Q: What does rev-vdW-DF2 give for AsGe2SbTe5 in P3m1?
A: The mean atomic volume is 29 Å^3/atom.

Task: estimate the rev-vdW-DF2 result for AuLiSb in P4/nmm.
Answer: mean atomic volume 23 Å^3/atom

Task: estimate the GGA-PBE result for CSi7 in P-43m.
Answer: mean atomic volume 18 Å^3/atom

Task: estimate the GGA-PBE result for NbSe5Ta in Pmm2 (remark: doubtful: it relaxed to a cell whose proportions differ from the given one's by over 8%).
Answer: mean atomic volume 34 Å^3/atom

Task: estimate the PET-OMAD-S (machine-learned potential) result for Pb6CdZnSe8 in P2/m (-1.5% biaxial strain in the (001) plane).
Answer: mean atomic volume 26 Å^3/atom

When unstrained MnSnO3 (R-3) is measured, the volume is 12.02 Å³/atom (diffraction).
Task: estimate the rigid-ion Morse (force field) result for ilmenite-type manganese metastannate in R-3 (+1.5% uniaxial strain along [1-100]).
Answer: mean atomic volume 12 Å^3/atom

Q: What does GGA-PBEsol give for HfO4V in I-4m2 (started as I-4m2)?
A: The mean atomic volume is 12 Å^3/atom.

Task: estimate the r²SCAN result for ScZn2Te3H in P-6m2.
Answer: mean atomic volume 21 Å^3/atom

As measured, CsPbBr3 (Pm-3m) has a volume of 40.45 Å³/atom (diffraction).
Task: estimate the LAK result for cubic cesium lead tribromide in Pm-3m.
Answer: mean atomic volume 43 Å^3/atom

Q: What does PBE+D3(BJ) give for ordered In0.75Al0.25Sb0.75As0.25 in Pm (+3.6% uniaxial strain along [010])?
A: The mean atomic volume is 32 Å^3/atom.

Q: What does PET-OMat-S (machine-learned potential) give for BiInP2 in Cm?
A: The mean atomic volume is 27 Å^3/atom.

Task: estimate the r²SCAN result for AsBaLi in P-6m2.
Answer: mean atomic volume 27 Å^3/atom